According to r2SCAN+rVV10, Sr3SiO5 [I4/mcm] has a bulk modulus of 99 GPa. According to r2SCAN+rVV10, AgHg2InTe4 [I-42m] has an elongation of the equilibrium shape of 1, a flatness of the equilibrium shape of 1.316, a share of the equilibrium shape on its main form of face of 37 %, a mean surface energy of the equilibrium shape of 0.30 J/m², a formation energy of a 5 nm particle of -0.158 eV per atom and a sphericity of the equilibrium shape of 0.90. According to HSE06 hybrid DFT, wurtzite ZnTe [P6_3mc] has a volume of 29.1 Å³/atom. Experiment gives it a volume of 27.59 Å³/atom (diffraction). According to r2SCAN+rVV10, monoclinic C6N4S2Cl2 [P2_1/c] has a density of 2.10 g/cm³, an energy above competing phases of 236 meV/atom and a cohesive energy of 5.15 eV/atom. According to r2SCAN+rVV10, trigonal ZnCoB4C16N16 [P-3m1] (remark: the magnetic order is undecided) has a net magnetic moment of 0.08 μB/atom. At the r2SCAN meta-GGA level, HgGaSbTe [R3m] shows a shear modulus of 23 GPa and a Young's modulus of 58 GPa. At the r2SCAN meta-GGA level, a (111)-oriented surface of tetragonal Fe4Ni5 [P4/mmm] shows a surface energy of 2.66 J/m2. At the DD-RSH-CAM with spin-orbit coupling level, monoclinic RbAlS3 [Cc] shows a calculated band gap of 5.04 eV. According to HSE06 hybrid DFT, monoclinic AgMn4O8 [Cm] has a formation energy of -1.53 eV/atom. At the G0W0 from r2SCAN level, orthorhombic Cs2Li3GaO4 [Ibam] shows a calculated excess of the least direct gap over the band gap by G0W0, before the exciton of 0.00 eV. At the r2SCAN meta-GGA level, rhombohedral AcNi2Ge [R-3m] shows a volume of 19.1 Å³/atom. At the r2SCAN+rVV10 level, orthorhombic ZnAl4S7 [Pmn2_1] shows a bulk modulus of 29 GPa. At the r2SCAN+rVV10 level, tetragonal Ba2Bi [I4/mmm] shows a formation energy of -1.01 eV/atom. At the r2SCAN meta-GGA level, trigonal DyAl2Si2 [P-3m1] shows a bulk modulus of 85 GPa. According to GGA-PBEsol, trigonal Ti6CO2 [P-31m] has a shear modulus of 84 GPa and a Young's modulus of 220 GPa. At the DFT-LDA level, orthorhombic YTa2N4 [Cmcm] (compare: mixture) shows a calculated band gap in LDA of 0.00 eV. According to r2SCAN meta-GGA, tetragonal AgCuHgSnTe4 [I-4] has an energy of the cheapest swap of two unlike atoms of 0.10 eV. According to r2SCAN+rVV10, orthorhombic InSiAs [Imm2] has a bulk modulus of 68 GPa. According to r2SCAN meta-GGA, rhombohedral V5Al2C3 [R-3m] has a calculated band gap of 0.00 eV. According to r2SCAN meta-GGA, ScCu4Ag [F-43m] has a formation energy of -0.21 eV/atom. At the r2SCAN meta-GGA level, the (001) surface of BaPd4B [Pnma] shows a surface energy of 0.94 J/m2. At the the study of a defect (r2SCAN, along one configuration coordinate) level, phosphorus at the sulfur position (P_S) in stannite CuZn2InS4 shows a defect's Huang-Rhys factor of 7.5 and a room-temperature width of the acceptor's emission band of 0.24 eV. At the r2SCAN meta-GGA level, LiTl2As [R3m] shows a shear modulus of 10 GPa and a Young's modulus of 27 GPa. At the r2SCAN meta-GGA level, monoclinic Pd6Ag3Sb [C2/m] shows a density of 11.20 g/cm³, an energy above competing phases of 4 meV/atom, a cohesive energy of 3.78 eV/atom and a states at Fermi level of 0.33 per eV per atom.